Simulation summary

Co1 Ge1 Mn1 (P6₃/mmc), -2.25% uniaxial strain along [11-20] | r²SCAN | magnetization M: 1.4 μ_B/atom; vs lab value: unstrained Co1 Ge1 Mn1 (P63/mmc): net moment = 0.927 μB/atom
BiPO4 (Cmcm) | PET-MAD-S 1.6 (machine-learned potential) | mean atomic volume: 14 A^3/atom; vs lab value: BiPO4 (P21/m): volume = 13.44 Å³/atom (diffraction)
Al1 Cu3 Ga2 Te6 (P31m) | HSE | calculated band gap: 0.0 eV
WGe2 (I4/mmm), +1.2% biaxial strain in the (110) plane | GGA-PBEsol | calculated band gap: 0.0 eV
C₄H₈N₂O₄ (C2/m), at 6 GPa | HSE06+D3 | longest N bond length in the first coordination shell: 1.029 Å | volume change: -16.09 %
CdAl7 (Fm-3m) | GGA-PBEsol | mean atomic volume: 17 A^3/atom
Ge6 S1 Se2 Te3 (C2/m), at 1 GPa | r²SCAN | a-axis lattice constant: 21.02 Å | b-axis lattice constant: 4.058 Å | c-axis lattice parameter: 6.992 Å | ρ: 5.950 g cm⁻³ | average nearest-neighbor distance ⟨dNN⟩: 2.808 Å | minimum first-shell coordination distance d_min of Se: 2.792 Å
Cd1 Hg1 Mg4 S6 (P1) | GGA-PBEsol | formation enthalpy: -1.1 eV atom⁻¹
tetragonal BiOBr (P4/nmm) | r2SCAN+D3(BJ) | mean atomic volume: 21 A^3/atom; vs lab value: volume = 20.64 Å³/atom (diffraction)
Nb1 Se6 Te2 W3 (P6̄m2) | rev-vdW-DF2 (remark: doubtful: the average over energy may be far from the value at the Fermi level itself, and can even change the other way) | D(E) averaged from about 0.4 eV below to about 0.4 eV above EF: 0.262 states/eV per atom
C1 N2 Ti1 Zr2 (P3m1), +1.2% shear strain between [0001] and [1-100] | r²SCAN | D(E) averaged from about 0.2 eV below to about 0.2 eV above EF: 0.315 states/eV per atom | E_strain: 0.972 meV atom⁻¹ | tangential stress: 2.215 GPa
Au1 In2 Ni2 (P3m1) | r2SCAN+rVV10 | calculated band gap: 0.0 eV
Al8 As1 N4 P3 (Cm), +1.5% uniaxial strain along [010] | r²SCAN | mean atomic volume: 15 A^3/atom
Ca2 Ni1 Zn2 (Immm) | PBEsol+DMFT | highest long-lived on-site d-electron moment in the paramagnetic (PM) phase: 0.027 μB | largest equal-time local magnetic moment of any d shell: 0.873 μB | quasiparticle mass renormalization: 1.059
perovskite rubidium calcium hydride | HSE | calculated band gap: 4.5 eV
Li4CuBr5 (R3m), +2% uniaxial strain along [11-20] | GGA-PBEsol | calculated band gap: 1.6 eV
Ge3 Ru4 Ta1 (I4/mmm) | PET-OMat-S (machine-learned potential) | VRH shear modulus G: 56.97 GPa | isotropic Young's modulus in the Voigt–Reuss–Hill (VRH) scheme: 156.7 GPa | C11: 277.0 GPa | C12: 169.4 GPa | C13: 172.9 GPa | C33: 298.4 GPa
Ag2 Cl6 Na1 Sc1 (R3), at 6 GPa | GGA-PBEsol | calculated band gap: 2.6 eV
Mo2 Se6 W1 (P6̄m2), +1.5% biaxial strain in the (0001) plane | r²SCAN | electron effective mass: 0.72 m0
Al1 Cu1 F6 (R3̄) | WC | largest on-site spin moment: 1.066 μB
Ag3 Co1 (Pm3̄m) | r2SCAN+rVV10 (remark: doubtful: it includes the strain energy of another functional's geometry) | formation enthalpy: 0.3 eV atom⁻¹
Ca2InBi5 (I4/mmm) | PET-OMat-S (machine-learned potential) | mean atomic volume: 31 A^3/atom
Ba1 Ge2 O6 Zn1 (R3̄) | GGA-PBEsol | lowest zone-center optical phonon frequency (negative if imaginary): 65.42 cm-1 | orientationally averaged electronic relative permittivity εr,∞: 3.487 | zero-frequency electronic refractive index (directional average): 1.867 | signed birefringence (nε − nω): -0.098
Au1 Cu4 Gd1 (F4̄3m) | GGA-PBEsol (remark: doubtful) | D(E) averaged from about 0.2 eV below to about 0.2 eV above EF: 0.554 states/eV per atom
Co1 Hf6 Te2 (P6̄2m), on the lattice of Hf6CoSe2 | DFT-LDA | D(E) averaged from about 0.2 eV below to about 0.2 eV above EF: 0.487 states/eV per atom
C₈H₁₆N₂O₈S₂ (P1̄), -1% uniaxial strain along [001] | rVV10 | electron effective mass: 3.56 m0
MgTe (R3m) | HSE | bulk modulus B: 37 GPa
Cl2 Co1 F2 Na2 (C2/m), spins 90° spiral | GGA-PBEsol | magnetization M: 0.0 μ_B/atom
Co1 Ni2 Pt2 Ru3 (Pmmm) | PET-OMat-S (machine-learned potential) | VRH shear modulus G: 109.6 GPa | isotropic Young's modulus in the Voigt–Reuss–Hill (VRH) scheme: 283.5 GPa | Voigt-Reuss-Hill Poisson ratio ν_VRH: 0.294 | longitudinal acoustic velocity (polycrystalline average): 5.237 km/s | S-wave velocity of the polycrystalline material: 2.830 km/s | θD^el: 398.0 K
P2 Ti2 W1 (P4/mbm), on the lattice of Ti2WB2 | GGA-PBEsol | D(E) averaged from about 0.2 eV below to about 0.2 eV above EF: 0.539 states/eV per atom | VRH shear modulus G: 213.1 GPa | isotropic Young's modulus in the Voigt–Reuss–Hill (VRH) scheme: 551.1 GPa | C11: 763.9 GPa | C12: 328.3 GPa | C13: 327.1 GPa
C₂H₁₀N₂OSe₃W (P2₁/c), on the lattice of C2H10N2OS3W | r2SCAN+D3(BJ) (remark: doubtful: two programs disagree under rVV10) | electron effective mass: 3.05 m0
Au2 Bi1 P1 (I4̄2d) | DFT-LDA (remark: doubtful: it includes the strain energy of another functional's geometry) | formation enthalpy: 0.1 eV atom⁻¹